Computed values

1. PdNi2Co2As (No. 63): PBEsol bulk modulus B_0 202 GPa
2. tetragonal BaFe2As2 (I4/mmm): PBEsol bulk modulus B_0 76 GPa [measured: bulk modulus 65.7 GPa (tetragonal ThCr2Si2-type, 300 K, high-pressure synchrotron powder XRD)]
3. zincblende AgI: r²SCAN+rVV10 bulk modulus B_0 32 GPa [measured: bulk modulus 24.3 GPa (cubic ZnS type, mean cation polyhedral modulus, equals crystal's by symmetry)]
4. Pd4NiCoSi3 (No. 38): PBEsol bulk modulus B_0 198 GPa
5. CrGaSr2PO3 (No. 129): r2SCAN bulk modulus B_0 99 GPa
6. Al2CuPN4 (No. 31): r2SCAN bulk modulus B_0 213 GPa
7. VHf4C3As2 (No. 164): PBEsol bulk modulus B_0 197 GPa
8. Fe2MnO4 (No. 63): r²SCAN+U bulk modulus B_0 192 GPa [measured: Fe2MnO4 (spinel, Fd-3m): bulk modulus 185 GPa]